Formula  Symmetry  Case  Functional  Remark  Result  experiment
PbSnNF  -  two-dimensional crystal, +2.4% biaxial strain in its plane  GGA-PBE  -  calculated bandgap energy 0.19 eV  -
rock-salt magnesium monosulfide  Fm-3m  -2% biaxial strain in the (001) plane  GGA-PBEsol  -  effective mass of electrons 0.35 m₀  -
rock-salt GaN  Fm-3m  -  GGA-PBE  -  volume per atom 9.7 A^3/atom  GaN (P63mc): volume = 11.52 Å³/atom (diffraction)
ScInO3  R32  +2% biaxial strain in the (0001) plane  r²SCAN  -  effective mass of electrons 0.36 m₀  -
Ag2CuSn  Pmm2  +3% biaxial strain in the (010) plane  PET-OMAD-S (machine-learned potential)  -  volume per atom 17.2 A^3/atom  -
HfZrS4  P-3m1  +4.5% biaxial strain in the (0001) plane  PBE+D3(BJ)  -  E(ε) − E(0) 40.78 meV per atom; average in-plane stress (σxx + σyy)/2 (tensile > 0) 6.324 GPa  -
layered alpha-lithium aluminium oxide  -  +0.5% uniaxial strain along [0001]  GW (G0W0 from PBE)  -  calculated lowest direct bandgap 9.311 eV  -
magnesium monoxide  P42/mnm  on the lattice of ZnO  r²SCAN  -  bulk modulus 118 GPa  unstrained MgO (periclase, Fm-3m): bulk modulus = 162.2 GPa (adiabatic, ultrasonic)
GeZrO3  Amm2  -  PET-OMat-S (machine-learned potential)  -  lowest zone-centre optic mode frequency (negative when imaginary) -224.5 cm^-1  -
L12 Pt3Sn  Pm-3m  -  GGA-PBE  -  DOS within ~0.2 eV of EF 0.299 states/eV per atom; mean carrier speed at the Fermi energy 3.006 10⁵ m/s  -
Mg3Zn3S5Se  P3m1  -  GGA-PBEsol  -  effective mass of electrons 0.19 m₀  -
Na4PbO3  Cc  -  MACE-MPA-0 (machine-learned potential)  -  lowest zone-centre optic mode frequency (negative when imaginary) 53.78 cm^-1  -
thallium bismuth diselenide  R-3m  +2.4% biaxial strain in the (0001) plane  r²SCAN  doubtful: the gap is so narrow that the bands may be crossed or inverted  calculated lowest direct bandgap 0.133 eV  -
PdPtCo2O4  C2/m  +2% uniaxial strain along [001]  PET-OMat-S (machine-learned potential)  -  E(ε) − E(0) 3.034 meV per atom; stress along the uniaxial loading direction (positive for tension) 4.560 GPa  -
Ge2Y2Te5  P-3m1  -  rVV10  -  lowest zone-centre optic mode frequency (negative when imaginary) -44.38 cm^-1  -
manganous bromide  P-3m1  -  vdW-DF2  not the ground state; without LO-TO splitting  ω_max(Γ) 197 cm^-1  -
iridium disulphide  Pnnm  -  MACE-MPA-0 (machine-learned potential)  -  heat of formation -0.32 eV per atom  IrS2 (Pnma): formation enthalpy = -138 kJ/mol
MnZn2O3  Cm  -  GGA-PBEsol  doubtful  maximum local spin moment 4.203 μB  -
Au3Ag3Sn2  P-6m2  -  MACE-MPA-0 (machine-learned potential)  -  lowest zone-centre optic mode frequency (negative when imaginary) 28.64 cm^-1  -
HfTa3O8  Immm  at 3 GPa  GGA-PBE  -  volume per atom 12.1 A^3/atom  -
Zn4HgSnS6  P-3m1  -  GGA-PBE  -  heat of formation -0.38 eV per atom  -
Cs2LiMoF6  Fm-3m  -  GGA-PBEsol  -  volume per atom 15.8 A^3/atom  -
PbGe2SnTe5  P3m1  P3m1 order with 10% unlike pairs  rev-vdW-DF2  -  crystallographic density Dx 6.777 g/cm³; average nearest-neighbor distance 2.975 angstrom; unit cell dimension a 4.266 angstrom; c lattice constant 34.48 angstrom  -
Sc4Al3N7  R-3m  R-3m order with 29% unlike pairs  SCAN  doubtful: it includes the strain energy of another functional's geometry  heat of formation -1.84 eV per atom  -
La2LuTaO7  Cmmm  -  SCAN  doubtful  direction-averaged hole mass mh (harmonic mean) 1.466 m₀  -
CaPd2As2  I4/mmm  -  PET-OMat-S (machine-learned potential)  -  volume per atom 19.5 A^3/atom  -
barium metaantimonate  P-31m  -  GGA-PBE  -  lowest zone-centre optic mode frequency (negative when imaginary) 85.63 cm^-1  -
Bi2Sb4Se6Te3  -  two-dimensional crystal  PBE+D3(BJ)  -  effective mass of electrons 0.10 m₀  -
TaSiC2  P3m1  +2.25% shear strain between [11-20] and [1-100]  rSCAN  -  DOS within ~0.2 eV of EF 0.453 states/eV per atom; mean carrier speed at the Fermi energy 3.391 10⁵ m/s  -
CdCuO2  R3m  +0.5% uniaxial strain along [0001]  WC  -  DOS within ~0.2 eV of EF 0.751 states/eV per atom; mean carrier speed at the Fermi energy 2.068 10⁵ m/s; maximum local spin moment 0.001 μB; E(ε) − E(0) 0.069 meV per atom; stress along the uniaxial loading direction (positive for tension) 0.554 GPa  -
L10 iron platinum  -  -0.5% biaxial strain in the (001) plane  DFT-LDA  -  magnetization M 1.50 μB per atom  unstrained FePt (P4/mmm): net moment = 1.7 μB/atom
GaAl3B2N6  P3m1  -  PET-MAD-S 1.6 (machine-learned potential)  without LO-TO splitting  ω_max(Γ) 1200 cm^-1  -